crystal	symmetry	system	method	result	expt.
rhombohedral AgCN	R3m	-	HSE06+D3	theoretical smallest direct gap 5.215 eV; orientationally averaged effective hole mass (harmonic average) 1.528 mₑ	-
trigonal Pb5TaSb3O15	P3m1	-	GGA-PBEsol	orientationally averaged effective hole mass (harmonic average) 5.148 mₑ	-
Hf4NbSe5Te5	P3m1	-	rev-vdW-DF2	theoretical VBM–CBM gap 0.00 eV	-
hexagonal lanthanum nickel copper germanide La2NiCuGe2	P-6m2	+2% equibiaxial strain in (0001)	GGA-PBEsol	atomic volume 21.2 Å3/atom	-
gamma′-Ni3Al	Pm-3m	+2% biaxial strain in the (001) plane, other dimensions held	HSE	N(E) within ~0.2 eV of EF 0.232 states/eV per atom; DOS spin polarization near EF 21.08 %; maximum local spin moment 0.589 μ_B	unstrained Ni3Al (cubic Cu3Au type (L1_2), Pm-3m): ordered moment = 0.075 μB (for Ni, magnetisation)
orthorhombic iron platinum oxide FePtO3	Cmmm	-	r²SCAN	formation energy per atom -0.94 eV per atom	-
monoclinic intermetallic CoPtAl2	P21	-	r²SCAN	magnetic moment 0.26 μB per atom	-
monoclinic C2H6Zn	P21/c	at a pressure of 8 GPa	DFT-LDA	softest optical mode frequency at q = 0 (negative if unstable) 72.16 cm^-1	-